DFT results

According to evGW0@r²SCAN, Ba3Sc2Bi4 in C2/m (+0.75% (100) biaxial strain) (remark: doubtful: the step to a band edge, which was taken from another method's bands, may not hold here) has a computed smallest valence-to-conduction band gap at the same k-point of 1.339 eV.
At the r²SCAN level, RuPt in P4/mmm (+1.12% [001]/[100] shear strain) shows a computed bandgap energy of 0.00 eV.
At the r²SCAN level, Ba2SnAl in R3m shows a computed bandgap energy of 0.00 eV.
At the r²SCAN level, ScGaAl2O6 in P-3m1 (+3% uniaxial strain along [0001], other dimensions held) shows an energy relative to the unstrained structure of 9.150 meV atom⁻¹ and a uniaxial normal stress (compression negative) of 10.06 GPa.
According to PBEsol+DMFT, ZrNi4Sb in F-43m (+1.2% (001) biaxial strain) has a largest local d moment surviving at long times in the paramagnet of 0.138 Bohr magnetons, a maximum equal-time d-shell moment of 1.008 Bohr magnetons and a ratio of the quasiparticle effective mass to the band mass of 1.576.
According to GW (G0W0@PBEsol), NaHCl2 in Pnnm (uniaxially strained by +3% along [010]) has a computed bandgap energy of 8.24 eV.
At the MS-PBEl level, Ta2Re in I4/mmm shows a computed bandgap energy of 0.00 eV.
At the HSE06+D3 level, thiourea phase V (CH4N2S) shows an atomic volume of 10.8 Å^3/atom. As measured, CH4N2S (Pnma) has a volume of 11.27 Å³/atom (diffraction).
At the PBEsol level, RbAg2PS4 in I-42m shows an E_form of -0.49 eV atom⁻¹.
At the r²SCAN+rVV10 level, Mo5Co3Ni2 in Cm (at 10 GPa) shows a computed bandgap energy of 0.00 eV.
At the LAK level, Pd in Fm-3m shows an atomic volume of 16.4 Å^3/atom. When Pd (Fm-3m) is measured, the volume is 14.71 Å³/atom (diffraction).
At the PBEsol level, MoSn4 in I-42m shows a calculated density of 8.083 g/cm3, an average nearest-neighbor distance of 2.751 Å, an a-axis length of 5.893 Å, a unit-cell edge length c of 6.754 Å and a mean distance between the molybdenum site and the 8 closest atoms of 2.781 Å.